{"formula": "silver tantalate", "sg": "R-3c, #167", "case": "(10-14) surface", "xc": "r²SCAN+rVV10", "surface energy [J/m²]": 1.28}
{"formula": "Ga2ZnI4", "sg": "P21, #4", "xc": "r²SCAN+rVV10", "density [g/cm³]": 4.81, "energy above competing phases [meV/atom]": 68, "cohesive energy [eV/atom]": 2.37}
{"formula": "Hf2O", "sg": "P-3m1", "xc": "DFT (r2SCAN)", "density [g/cm³]": 13.57, "cohesive energy [eV/atom]": 7.10, "states at Fermi level [per eV per atom]": 0.22}
{"formula": "CsCl-type ZnLa", "xc": "DFT (PBE)", "energy of formation [eV per atom]": -0.32, "measured": "formation enthalpy -59.99 kJ/mol (powder, 298 K, solution calorimetry in liquid tin)"}
{"formula": "Pt4PdMg4", "sg": "I4/mmm, #139", "case": "(107) surface", "xc": "DFT (r2SCAN)", "work function [eV]": 4.37}
{"formula": "HfO2: monoclinic HfO2 with 1 C and 2 N added, and 2 O removed, structure 663e6f", "xc": "Our DFT code (PBEsol)", "energy from the start [eV]": -3.58}
{"formula": "Pb5Rh3Cs2", "sg": "R-3m, #166", "xc": "DFT (PBE)", "net moment [μB per atom]": 0.00}
{"formula": "AlScMgO4", "sg": "P2/m, #10", "xc": "DFT (r2SCAN)", "net moment [μB per atom]": 0.00}
{"formula": "Pd2HfMg2", "sg": "I4/mmm, #139", "xc": "DFT (r2SCAN)", "energy of formation [eV per atom]": -0.59}
{"formula": "ordered SnTe0.25Se0.75", "sg": "Pm, #6", "xc": "vdW-DF-cx", "density [g/cm³]": 6.32, "energy above competing phases [meV/atom]": 20}
{"formula": "Ba2KBr5", "sg": "P21/c, #14", "xc": "r²SCAN+U, at the ground state's structure", "estimated depth of Eu²⁺'s 5d level below the conduction band [eV]": 0.81}
{"formula": "ThTeF2", "sg": "I-4m2, #119", "xc": "hybrid DFT (HSE06)", "calculated band gap [eV]": 3.50}
{"formula": "BP with dopant densities of 10^18 cm⁻³ for Be and 10^16 cm⁻³ for O after growth at 1100 °C with anion share 1", "xc": "VASP (PBEsol with hybrid band edges)", "remark": "an upper limit", "log10 of the solubility per cm³": 10.00}
{"formula": "NiBaO2", "sg": "Cmcm, #63", "xc": "r²SCAN+U", "density [g/cm³]": 6.03, "energy above competing phases [meV/atom]": 22}
{"formula": "MgSm2SiO6", "sg": "R-3, #148", "xc": "DFT (r2SCAN)", "density [g/cm³]": 7.08, "energy above competing phases [meV/atom]": 54}
{"formula": "GaP (dopant: Be, doping density: 10^19.8/cm³, growth: 800 °C at anion share 0.55)", "xc": "Our DFT code (r²SCAN)", "log10 of the holes per cm³": 19.80, "log10 of the solubility per cm³": 19.84, "supersaturation [eV]": -0.0170}
{"formula": "YbAuZn", "sg": "Pnma", "case": "(210) surface", "xc": "RPBE", "barrier to splitting gaseous H2 in RPBE [eV]": 0.65, "energy of H2's fragments side by side in RPBE [eV]": 0.39, "transition-state energy for splitting H2 in RPBE [eV]": 0.65}
{"formula": "NdInTe3", "sg": "Cmcm", "xc": "DFT (r2SCAN)", "volume [Å³ per atom]": 31.8}
{"formula": "HO–Si(NH)–S–Si–SH dimers at +0.5% strain", "xc": "Quantum ESPRESSO (PBE, equivalent core)", "O 1s shift [eV]": -0.52, "Si 2p shift of the right atom [eV]": 0.96}
{"formula": "BeNiF6", "sg": "P-1", "case": "(001) surface", "xc": "r²SCAN+rVV10", "semilocal ionisation energy [eV]": 10.38, "semilocal electron affinity [eV]": 9.13}
{"formula": "CsBaPt4", "sg": "F-43m", "xc": "r²SCAN+rVV10", "energy of formation [eV per atom]": -0.48}
{"formula": "InSO5H", "sg": "Cc, #9", "xc": "hybrid DFT (HSE06)", "calculated band gap [eV]": 5.67}
{"formula": "SnTa3Rb2Sb4", "sg": "R-3m, #166", "xc": "r²SCAN+rVV10", "volume [Å³ per atom]": 29.1}
{"formula": "Y2Rh3Ge", "sg": "R-3m", "xc": "r²SCAN+rVV10", "net moment [μB per atom]": 0.00}
{"formula": "ZrAg2Cl6", "sg": "P-31m, #162", "xc": "r²SCAN+rVV10", "calculated least direct gap [eV]": 2.53}
{"formula": "InPd2Y2", "sg": "P4/mbm, #127", "xc": "DFT (r2SCAN)", "volume [Å³ per atom]": 22.0}
{"formula": "ThRh2Si2", "sg": "I4/mmm", "case": "(105) surface", "xc": "DFT (r2SCAN)", "surface energy [J/m²]": 1.70}
{"formula": "aluminum-doped 4H-SiC with a doping concentration of 10^20 cm⁻³, annealed at 1200 °C after growth at 2200 °C, an anion share of 1 and a hydrogen pressure of 10^−1 bar", "xc": "VASP (PBEsol)", "remark": "hydrogen from H2 or its compound with the anion, whichever gives it the lower chemical potential; in holes, at the solubility limit", "log10 of the doping limit per cm³": 20.70}
{"formula": "α-CsCl", "sg": "Pm-3m", "case": "ion: Cl, by: vacancy", "xc": "the learned potential PET-MAD (on structures that it relaxed and DFT didn't)", "migration barrier for Cl by vacancies, by a learned potential [eV]": 0.55, "migration barrier for Cl by vacancies in all three directions, by a learned potential [eV]": 0.55}
{"formula": "2H-CuYO2", "xc": "DFT (r2SCAN)", "energy of formation [eV per atom]": -2.59}
{"formula": "Zn2CO4", "sg": "Pnma, #62", "xc": "G0W0 from r²SCAN", "calculated excess of the least direct gap over the band gap by G0W0, before the exciton [eV]": 0.04}
{"formula": "Si: silicon with 1 C, 1 O and 2 Si added, structure 4327b4", "xc": "Our DFT code (PBEsol)", "energy from the start [eV]": 0.39}